Calculations on monoclinic NbAlLu4O10 (Cc, monoclinic) ((100) biaxial strain, ε∥ = -3.6%, ε⊥ = 0) with r2SCAN (remark: doubtful) yield an average electron effective mass of 5.16 mₑ.
With PET-OMat-S+D3(BJ) (machine-learned potential), we obtain for 3R-MoS2 (R3m) (at 0.5 GPa) a V/N of 17.3 Å3/atom. Experimentally, MoS2 (R3m) at ambient pressure has a volume of 17.73 Å³/atom (diffraction).
Calculations on trigonal Pb3TlCs2I9 (P-3m1, trigonal) with HSE06 yield a theoretical bandgap of 2.00 eV.
Calculations on CuGaCr2Se6 (R3) (+1% uniaxial strain along [0001]) with HSEsol yield a theoretical bandgap of 0.00 eV.